First-principles data

hybrid DFT (HSE06) predicts that orthorhombic Al$_{4}$P$_{2}$AsSb in #25 (biaxially strained by -2% in the (010) plane) has a calculated E$_{gap}$ of 0.95 eV.

DFT (PBEsol) predicts that monoclinic V$_{3}$Al$_{3}$N$_{8}$ in #6 (biaxially strained by +1% in the (100) plane) has a longest V–X distance (X = first-shell neighbor) of 2.162 Å and an out-of-plane strain normal to (100) of -0.873 %.

MACE-MPA-0 (machine-learned potential) gives rhombohedral Al$_{3}$InO$_{6}$ in #148 (ordered R-3 structure with 12% unlike-atom pairs) a ΔH$_{f}$ of -2.75 eV/atom.

DFT (PBE) gives monoclinic AlBP$_{2}$ in #6 (under uniaxial strain of -0.5% in the [001] direction) a calculated E$_{gap}$ of 0.69 eV.

PBE+D3(BJ) predicts that trigonal MoW$_{2}$NbS$_{8}$ in #156 (biaxially strained by -0.8% in the (0001) plane) (remark: doubtful) has a mean density of states in a window of roughly ±0.4 eV centred on E$_{F}$ of 0.188 states/eV per atom.

GFN1-xTB (tight binding) predicts that rhombohedral Al$_{5}$PAs$_{4}$ in #160 (biaxially strained by -0.5% in the (0001) plane) has an atomic volume of 21.4 Å³/atom.

DFT (PBE) gives RuMo4 in I4/mmm (at 3 GPa) an atomic volume of 15.5 Å³/atom.

PET-MAD-S 1.6 (machine-learned potential) predicts that rhombohedral Ti$_{2}$C in #166 has a ΔH$_{f}$ of -0.79 eV/atom.

SevenNet-l3i5+D3(BJ) (machine-learned potential) gives monoclinic HfZnNa$_{2}$O$_{4}$ in #12 a bulk modulus K of 112 GPa.

DFT (PBE) gives AgCuNiSn in Pmm2 (remark: doubtful: it includes the strain energy of another functional's geometry) a ΔH$_{f}$ of 0.05 eV/atom.

DFT (PBEsol) gives monoclinic GeSi$_{2}$C$_{3}$ in #8 an a-axis lattice constant of 20.49 Å, a unit-cell parameter b of 2.576 Å, a c of 6.042 Å, a volumetric mass density of 3.592 g/cc, an average distance from each atom to its closest neighbor of 1.734 Å and a conventional unit-cell parameter β of 107.1 degrees.

GFN1-xTB (tight binding) predicts that NbW3SSe7 in P3m1 has an atomic volume of 18.3 Å³/atom.

DFT-LDA gives rhombohedral ZrBi$_{2}$PbO$_{6}$ in #146 (ordered R3 structure with 80% unlike-atom pairs) a volumetric mass density of 8.952 g/cc, an average distance from each atom to its closest neighbor of 2.170 Å, an a-axis lattice constant of 5.847 Å and a c of 30.54 Å.

DFT (PBEsol) gives rhombohedral AlYSe$_{3}$ in #155 (biaxially strained by -2% in the (0001) plane) a strain energy per atom of 6.494 meV per atom and a mean in-plane stress σ$_{∥}$ (positive = tensile) of -2.146 GPa.

SCAN predicts that tetragonal MgSn$_{5}$O$_{6}$ in #99 (biaxially strained by +2.25% in the (001) plane, cell otherwise fixed) has an electron effective mass of 0.40 mₑ.

PET-MAD-S 1.6+D3(BJ) (machine-learned potential) predicts that rhombohedral Ga$_{3}$In$_{2}$PAs$_{4}$ in #160 has a ΔH$_{f}$ of -0.40 eV/atom.

vdW-DF2 predicts that tetragonal TaBiCa$_{2}$O$_{6}$ in #123 has a mean density of states in a window of roughly ±0.2 eV centred on E$_{F}$ of 0.103 states/eV per atom.

DFT (PBEsol) predicts that monoclinic Cu$_{2}$Rb$_{2}$Cl$_{3}$Br$_{3}$ in #8 (under uniaxial strain of +2% in the [100] direction) has an a-axis lattice constant of 12.39 Å, a unit-cell parameter b of 6.835 Å, a c of 6.125 Å, a volumetric mass density of 4.125 g/cc, an average distance from each atom to its closest neighbor of 2.573 Å and a smallest first-neighbour distance of chlorine of 2.311 Å.

DFT (PBEsol) predicts that cubic double perovskite ReZnBa$_{2}$O$_{6}$ has a net magnetic moment μ of 0.10 μB per atom. Experiment gives ReZnBa2O6 (Fm-3m) a net moment of 0.024 μB/atom (roughly, the net moment of a canted ferromagnet, at 2 K, by SQUID magnetometry, on a polycrystal).

DFT (r2SCAN) gives hexagonal RuPdSi in #189 a mean density of states in a window of roughly ±0.2 eV centred on E$_{F}$ of 0.561 states/eV per atom, a spin polarization near the Fermi level of -6.23 % and a largest on-site spin moment of 0.463 μ_B.

DFT (PBE) predicts that orthorhombic TaBiS$_{4}$ in #65 has a volumetric mass density of 5.747 g/cc, an average distance from each atom to its closest neighbor of 2.497 Å, an a-axis lattice constant of 8.864 Å, a unit-cell parameter b of 9.034 Å, a c of 3.740 Å and a mean distance between the S site and its first-shell neighbors of 2.461 Å.

DFT (PBE) gives a sheet of NbMoSe4 (+2.25% biaxial strain in its plane) an electron work function of 5.55 eV.

PET-OMat-S (machine-learned potential) gives orthorhombic Zn$_{6}$AuNi$_{5}$ in #47 (under uniaxial strain of +1% in the [100] direction) an atomic volume of 12.7 Å³/atom.

DFT (PBE) gives trigonal ZnCdMgO$_{3}$ in #156 (remark: doubtful) a harmonic average of the effective mass of holes over crystal directions of 1.086 mₑ.